First-principles data

tetragonal ordered Si₀.₅Sn₀.₂₅Ge₀.₂₅ (space group No. 115)
functional: GFN1-xTB (tight binding)
volume per atom: 25 A^3/atom

bcc Fe
functional: DFT-PBE
volume per atom: 11 A^3/atom
measured: volume = 11.78 Å³/atom (298 K, diffraction)

Sn3SiO8 (space group P2/m)
functional: MACE-MPA-0 (machine-learned potential)
volume per atom: 11 A^3/atom

zinc-blende InSb (space group No. 216)
functional: PET-OMAD-S+D3(BJ) (machine-learned potential)
volume per atom: 33 A^3/atom
measured: volume = 33.98 Å³/atom (diffraction)

monoclinic Sc₃GaAl₂N₆ (space group No. 12)
functional: PET-OMat-S (machine-learned potential)
volume per atom: 10 A^3/atom

tetragonal LaZnO₂ (space group No. 123)
functional: DFT-PBEsol
volume per atom: 14 A^3/atom

monoclinic ordered Sn₀.₂Ge₀.₈Te (space group No. 8)
functional: SevenNet-l3i5 (machine-learned potential)
volume per atom: 29 A^3/atom

orthorhombic GeSn₂SiO₈ (space group No. 47)
functional: SevenNet-0 (machine-learned potential)
volume per atom: 11 A^3/atom

monoclinic Sr₃Ca₄ (space group No. 8)
functional: WC
volume per atom: 43 A^3/atom

IrPtGe2 (space group Pmn21)
functional: DFT-r2SCAN
volume per atom: 16 A^3/atom

monoclinic ordered Sn₀.₂₅Ge₀.₇₅ (space group No. 12)
functional: DFT-PBEsol
volume per atom: 26 A^3/atom

monoclinic ordered Hf₀.₅Ti₀.₅O₂ (space group No. 7)
functional: DFT-PBEsol
remark: doubtful: the pseudopotential, basis or grid may have caused an error
volume per atom: 11 A^3/atom

orthorhombic Cs₂Au₂I₃Cl₃ (space group No. 42)
functional: DFT-PBE
volume per atom: 40 A^3/atom

tetragonal BaFe₂S₄ (space group No. 87)
functional: PET-OMat-S (machine-learned potential)
volume per atom: 22 A^3/atom

rhombohedral Li₂ReCl₆ (space group No. 148)
functional: MACE-MPA-0+D3(BJ) (machine-learned potential)
volume per atom: 22 A^3/atom

monoclinic PtTe₂ (space group No. 12)
functional: optB88-vdW
volume per atom: 27 A^3/atom
measured: PtTe2 (P-3m1): volume = 24.43 Å³/atom (diffraction)

rhombohedral CoCuSi₄ (space group No. 166)
functional: DFT-PBEsol
volume per atom: 13 A^3/atom

Fe2CoNi (space group Pmmm)
functional: EAM (force field)
volume per atom: 11 A^3/atom

KScO2 (space group R-3m)
functional: DFT-PBEsol
volume per atom: 14 A^3/atom

orthorhombic MgCd₂S₃ (space group No. 44)
functional: DFT-r2SCAN
volume per atom: 24 A^3/atom

orthorhombic GeS (space group Pnma)
functional: rev-vdW-DF2
volume per atom: 21 A^3/atom
measured: volume = 20.48 Å³/atom (diffraction)

monoclinic TiVTe₄ (space group No. 10)
functional: PBE+D3(BJ)
volume per atom: 24 A^3/atom

tetragonal InSi₂NbO₈ (space group No. 119)
functional: SevenNet-l3i5+D3(BJ) (machine-learned potential)
volume per atom: 11 A^3/atom

tetragonal ScZr₂C₃ (space group No. 139)
functional: PET-OMAD-S (machine-learned potential)
volume per atom: 13 A^3/atom